Computed values

## GaAlInP3 (space group P3m1), (11-20) surface, 9.9 Å film
HSE06 results
calculated smallest direct gap: 1.993 eV

## Sn2SSe (space group R-3m)
PBE results
remark: doubtful: the gap is so narrow that the bands may be crossed or inverted
calculated smallest direct gap: 0.020 eV

## CaCuP (space group P63/mmc), (11-20) surface, 4.0 Å film
PBEsol results
calculated smallest direct gap: 1.020 eV

## LaLuO3 (space group P3m1), (11-20) surface, 7.5 Å film
PBE results
calculated smallest direct gap: 3.055 eV
experimental value: bulk LaLuO3 (perovskite, Pnma): optical gap 5.6 eV

## wurtzite magnesium selenide
LDA results
calculated smallest direct gap: 2.543 eV
experimental value: MgSe (zinc blende, F-43m): band gap 4.05 eV (300 K)

## InGaAlAs$_{3}$ (100) (space group No. 44), 8.2 Å slab
LDA results
calculated smallest direct gap: 1.186 eV

## 2H-aluminum nitride
r²SCAN results
calculated smallest direct gap: 4.659 eV
experimental value: band gap 6.02 eV (298 K, direct)

## Ga$_{2}$AlP$_{3}$ (100) (space group No. 119), 5.8 Å slab
HSE06@PBE results
calculated smallest direct gap: 1.377 eV

## ordered Cd$_{0.5}$Zn$_{0.5}$Te (11-20) (space group No. 156), 8.8 Å slab
r²SCAN results
calculated smallest direct gap: 2.238 eV

## ordered Sn$_{0.75}$Ge$_{0.25}$S$_{2}$ (space group No. 10), two-dimensional structure, 1 monolayer
PBE0@PBE results
calculated smallest direct gap: 2.793 eV

## SiGeO4 (space group I41md), (110) surface, 8.6 Å film
HSE06@PBE results
calculated smallest direct gap: 4.957 eV

## MgZr$_{2}$O$_{5}$ (space group No. 63)
HSE06@PBE results
calculated smallest direct gap: 6.558 eV

## In2Sb2Se3Te3 (space group Cm), sheet, 2 layers
PBE+D3 results
calculated smallest direct gap: 0.507 eV

## antifluorite potassium hexachloroplatinate (110), 10.3 Å slab
PBE0@PBE results
calculated smallest direct gap: 3.985 eV

## ordered SnS$_{0.5}$Se$_{1.5}$ (space group No. 12)
PBE+D3(BJ) results
calculated smallest direct gap: 0.772 eV

## zirconia, film, in (001) orientation,, ~8 Å thick, outermost Zr replaced by Hf
LDA results
calculated smallest direct gap: 3.139 eV

## Sr$_{2}$HfSiO$_{6}$ (110) (space group No. 225), 8.2 Å slab
PBEsol results
calculated smallest direct gap: 1.300 eV

## Cu$_{2}$InAlO$_{4}$ (space group No. 164)
HSE06 results
calculated smallest direct gap: 3.393 eV

## ordered AlAs$_{0.5}$Sb$_{0.5}$ (11-20) (space group No. 160), 10.6 Å slab
HSE06 results
calculated smallest direct gap: 1.677 eV

## ZrSSe (space group No. 156), two-dimensional structure, 1 monolayer
rev-vdW-DF2 results
calculated smallest direct gap: 1.209 eV

## KC (space group No. 71)
r²SCAN results
calculated smallest direct gap: 3.513 eV

## Ga$_{3}$AsSb$_{2}$ (100) (space group No. 119), 8.4 Å slab
PBE+D3(BJ) results
calculated smallest direct gap: 0.442 eV

## sinoite (disilicon dinitride oxide), (110) surface plane, 4.7 Å slab
PBE0 results
calculated smallest direct gap: 5.779 eV

## In3PAs2 (space group P3m1), (11-20) surface, 8.5 Å film
HSEsol results
calculated smallest direct gap: 1.638 eV
experimental value: bulk In3PAs2 (alloy, F-43m): band gap 0.7 eV (0 K, transmission edge and photoluminescence)